Computed values

Crystal  Symmetry  System  measured  Method  Remark  Result
MgPbZn2Se2S2  Cm  -  -  HSE06 hybrid DFT  -  lowest zone-center optical phonon frequency (negative if imaginary) 30.00 cm-1
W<sub>2</sub>P<sub>3</sub>  C2/m  -  -  PET-OMat-S (machine-learned potential)  without LO-TO splitting  highest Γ-point phonon frequency 467 cm-1
V<sub>2</sub>MoTe<sub>6</sub>  C2/m  ε_[100] = +1.5%, uniaxial  -  rVV10  -  density of electronic states g(E) within roughly 0.2 eV on either side of the Fermi level 0.447 states/eV per atom; E(ε) − E(0) 0.426 meV atom⁻¹; stress along the uniaxial loading direction (positive for tension) 0.379 GPa
Ti2MoCo  Fm-3m  -  -  AM05  -  calculated band gap 0.00 eV
gray As  R-3m  +4.5% [11-20] uniaxial strain, lateral dimensions fixed  -  MS-B86bl  doubtful: the k-mesh, or the interpolation on it, may be too coarse  density of electronic states g(E) within roughly 0.2 eV on either side of the Fermi level 0.099 states/eV per atom
Ag<sub>3</sub>NbSeTe<sub>3</sub>  Ima2  Cm site ordering, fraction of unlike pairs = 42%  -  HSE06 hybrid DFT  -  ΔH<sub>f</sub> -0.41 eV/atom
KNaZnCdSbP  P3m1  -  -  evGW@r²SCAN  -  energy at which optical absorption first reaches 10 per micrometre 2.094 eV; reflectance (589 nm) 30.46 %; refractive index at a wavelength of 589 nm 3.390; imaginary refractive index (589 nm) 0.478; refractive index at a wavelength of 193 nm 1.168; imaginary refractive index (193 nm) 1.559
Mn<sub>2</sub>Ga<sub>3</sub>  P4/m  antiferromagnetic order between adjacent (001) planes  -  DFT (PBEsol)  -  V/N 13.5 Å^3/atom
Ir<sub>5</sub>Al  P4/mmm  -  -  PBEsol+SOC  -  density of electronic states g(E) within roughly 0.2 eV on either side of the Fermi level 1.113 states/eV per atom
PdPt<sub>3</sub>Ge<sub>8</sub>  Pm-3m  constrained to the PdPt<sub>3</sub>Sn<sub>8</sub> lattice  -  PBEsol+SOC  doubtful  density of electronic states g(E) within roughly 0.4 eV on either side of the Fermi level 0.512 states/eV per atom
Ga<sub>6</sub>AlAsSb<sub>6</sub>  R3m  +1% biaxial strain parallel to (0001)  -  PET-OMAD-S (machine-learned potential)  -  V/N 28.2 Å^3/atom
InGa<sub>3</sub>Al<sub>4</sub>N<sub>8</sub>  P3m1  ε_[0001] = +2.25%, uniaxial  -  r2SCAN meta-GGA  -  electron band mass 0.32 m0
CrPt<sub>9</sub>Cu<sub>2</sub>  P4/mmm  -  -  PBEsol+DMFT  -  largest screened d-shell local moment in the paramagnetic phase 3.327 Bohr magnetons; largest instantaneous d-shell moment m<sub>inst</sub> 3.611 Bohr magnetons
LaZn<sub>2</sub>GeP  Cmcm  -  -  MACE-MPA-0 (machine-learned potential)  -  ΔH<sub>f</sub> -0.60 eV/atom
SrPbTe2  P4/mmm  -  -  optB88-vdW  -  bulk elastic modulus 39 GPa
WO<sub>3</sub>  P-42<sub>1</sub>m  +1.5% equibiaxial strain in (110), other strain components zero  unstrained WO3 (P21/c): smallest direct gap 3.5 eV (direct optical gap, photoelectrochemical)  HSE06 hybrid DFT  -  calculated min. direct gap 2.533 eV; E(ε) − E(0) 6.034 meV atom⁻¹; average of the two in-plane principal stresses (tension taken as positive) 4.824 GPa
PdCo2Pt5Ni2  P2/m  -2% uniaxial strain along [100]  -  HSE06 hybrid DFT  -  V/N 14.1 Å^3/atom
HfTi<sub>2</sub>N<sub>3</sub>  P2<sub>1</sub>/m  -  -  DFT-LDA  -  ΔH<sub>f</sub> -2.39 eV/atom
rock-salt CeS  -  -  volume 24.11 Å³/atom (diffraction)  PET-OMat-S (machine-learned potential)  -  V/N 23.1 Å^3/atom
Bi<sub>2</sub>RuFeO<sub>6</sub>  P4/mmm  P = 5 GPa  -  HSE06 hybrid DFT  -  magnetization M 0.62 μB per atom
W4Te7Se  Cm  -  -  r²SCAN+rVV10  -  V/N 25.2 Å^3/atom
NbSn2PtTe7Se  Pm  -0.75% uniaxial strain along [001]  -  DFT (PBEsol)  -  density of electronic states g(E) within roughly 0.4 eV on either side of the Fermi level 0.555 states/eV per atom; E(ε) − E(0) 0.330 meV atom⁻¹; stress along the uniaxial loading direction (positive for tension) -0.462 GPa
Ni<sub>3</sub>Ag<sub>2</sub>IrCu<sub>9</sub>  Cm  -  -  PET-OMat-S (machine-learned potential)  -  Voigt–Reuss–Hill shear modulus 55.23 GPa; modulus of elasticity (Hill average) 147.7 GPa; ν (Hill average) 0.337; polycrystalline P-wave velocity 4.725 km s⁻¹; v<sub>t</sub> (polycrystal) 2.345 km s⁻¹; θ<sub>D</sub> from the mean sound velocity 335.5 K
Sr<sub>3</sub>AsClBr<sub>2</sub>  P4/mmm  -  -  DFT (PBEsol)  -  bulk elastic modulus 33 GPa